Simulation summary

Crystal, Symmetry, Case, Method, Remark, Result, experimental value
Pd3Co, C2/c, -, PET-OMat-S (machine-learned potential), -, atomic volume 14.4 Å³/atom, -
hexagonal BaVSe3, P63/mmc, -3% biaxial strain in the (0001) plane, DFT (PBE), -, DOS near EF (about ±0.2 eV) 0.607 states/eV per atom; spin polarization near EF 62.84 %; largest local magnetic moment (spin contribution) 1.269 μ_B; total energy per atom referenced to zero strain 12.43 meV per atom; mean in-plane stress (negative in compression) -2.724 GPa, -
GaB2N2P, Amm2, on the lattice of AlB2N2P, mBJ, -, conduction-band effective mass 0.49 m₀, -
HfNbO4, P-4m2, at 20 GPa, DFT (PBEsol), -, (V − V0)/V0 -7.824 %, -
half-Heusler BiHoPt, -, -, SevenNet-l3i5 (machine-learned potential), -, atomic volume 25.4 Å³/atom, -
FH2La, "P6/mmm, No. 191", -, DFT (PBEsol), -, lattice parameter a 4.143 Å; c lattice constant 4.614 Å; ρ_calc 3.871 g/cm3; mean nearest-neighbour (NN) spacing 2.350 Å; shortest center-to-vertex distance in the F coordination polyhedron 2.307 Å; longest F–X distance (X = first-shell neighbor) 2.307 Å, -
BiSbSe2Te, "R3m, No. 160", -, DFT-LDA, without LO-TO splitting, ω_max(Γ) 182 cm-1, "highest zone-centre phonon 186.6 cm⁻¹ (5 K, polarised Raman scattering)"
CsCl-type AlNi, -, ε_biax = -0.75% in the (111) plane, DFT (PBEsol), -, atomic volume 11.6 Å³/atom, unstrained AlNi (Pm-3m): volume 11.96 Å³/atom (diffraction)
hexagonal Na3Sb, "P6_3/mmc, No. 194", "under biaxial strain of +2.4% in the (11-20) plane, other dimensions fixed", DFT (PBEsol), -, lowest optical-branch frequency at the BZ center (negative for an imaginary mode) 43.21 cm-1, -
ordered Zn0.5Hg0.5Te, "P3m1, No. 156", using the CdHgTe2 cell parameters, PET-MAD-S 1.6 (machine-learned potential), -, K0 24 GPa, -
O6PbSb2, "P-31m, No. 162", pressurized to 1.5 GPa, r2SCAN meta-GGA, -, atomic volume 14.5 Å³/atom, O6PbSb2 (P-31m) at ambient pressure: volume 14.54 Å³/atom (diffraction)
Na2O3Si, "Cmc2_1, No. 36", ε_biax = -1.2% in the (010) plane, GLLB-SC, doubtful, orientationally averaged effective hole mass (harmonic average) 3.520 m₀, -
potassium zinc phosphide (K4ZnP2), "R-3m, No. 166", ε_biax = +1% in the (0001) plane, HSE06@PBE, -, calculated energy band gap 1.64 eV, -
Li3N, P6/mmm, +0.5% uniaxial strain along [0001], DFT (PBEsol), doubtful, static dielectric constant 10.9, "unstrained Li3N (P6/mmm): static permittivity 10.5 (in the basal plane, infrared reflectivity)"
strontium zirconium titanium oxide (Sr2ZrTiO6), "Pmna, No. 53", -, vdW-DF2, -, atomic volume 13.9 Å³/atom, -
Ag2CO3, "P6_3/mmc, No. 194", using the Na2CO3 cell parameters, DFT (PBE), -, conduction-band effective mass 0.45 m₀, -
titanium chromium carbide (TiCrC2), "R-3m, No. 166", -, DFT-LDA, doubtful, atomic volume 8.7 Å³/atom, -
ClScTe, -, nanosheet, PET-MAD-S 1.6 (machine-learned potential), without LO-TO splitting, ω_max(Γ) 300 cm-1, -
vacancy-ordered double perovskite K2TiCl6, Fm-3m, -, PET-MAD-S 1.6 (machine-learned potential), -, atomic volume 26.3 Å³/atom, volume 26.08 Å³/atom (diffraction)
lead hafnium titanium oxide (Pb2HfTiO6), "P4mm, No. 99", ε_biax = +1.6% in the (001) plane, MACE-MPA-0 (machine-learned potential), -, total energy per atom referenced to zero strain 3.906 meV per atom; mean in-plane stress (negative in compression) 2.997 GPa, -
yttrium scandium nitride (YSc2N3), "P-3m1, No. 164", -, DFT-LDA, doubtful, elastic constant C44 153.1 GPa; Poisson's ratio νH in the Hill approximation 0.207; longitudinal sound speed in the polycrystalline material 8.910 km s⁻¹; vt (polycrystal) 5.415 km s⁻¹; Debye characteristic temperature from elastic data 780.7 K, -
hafnium niobium nitride (HfNb3N4), "C2/m, No. 12", -, revPBE, doubtful: it includes the strain energy of another functional's geometry, formation energy per atom -1.11 eV per atom, -
zinc-blende CTa, -, -, DFT (PBEsol), -, lattice parameter a 4.795 Å; ρ_calc 11.63 g/cm3; mean nearest-neighbour (NN) spacing 2.076 Å, "CTa (fcc, Fm-3m): density 14.5 g/cm³"
C2Hf2NTi, "P3m1, No. 156", -, MACE-MPA-0 (machine-learned potential), -, atomic volume 11.6 Å³/atom, -
ordered GaTe0.25Se0.75, "P-3m1, No. 164", P-3m1 atomic arrangement with 0% mixed pairs, r2SCAN+D3(BJ), -, formation energy per atom -0.59 eV per atom, -
hcp Co, P63/mmc, -, revPBE, -, lowest optical-branch frequency at the BZ center (negative for an imaginary mode) 138.5 cm-1, -
barium calcium manganese oxide (Ba3CaMn4O12), "R32, No. 155", -, r2SCAN meta-GGA, -, largest local magnetic moment (spin contribution) 3.000 μ_B, -
cobalt nickel silicide (Co2NiSi6), "I4/mmm, No. 139", ε_biax = -1.2% in the (001) plane, PET-OMat-S (machine-learned potential), without LO-TO splitting, ω_max(Γ) 383 cm-1, -
PbSTeZn, "P4/mmm, No. 123", pressurized to 0.5 GPa, DFT (PBEsol), -, DOS near EF (about ±0.2 eV) 0.334 states/eV per atom; Fermi-surface average of vF 5.730 10⁵ m/s, -
ordered Ga0.5Al0.5N, "Cm, No. 8", Cm atomic arrangement with 44% mixed pairs, SevenNet-l3i5 (machine-learned potential), -, ΔE relative to the Cm ordered structure (50% unlike pairs) 1.550 meV per atom, -
B5InN6, "P-62m, No. 189", -, PBE+D3(BJ), doubtful, orientationally averaged effective hole mass (harmonic average) 0.750 m₀, -
O2Si, "I4_1/amd, No. 141", -, r2SCAN meta-GGA, -, static dielectric constant 8.9, O2Si (phase not stated): static permittivity 4 (298 K)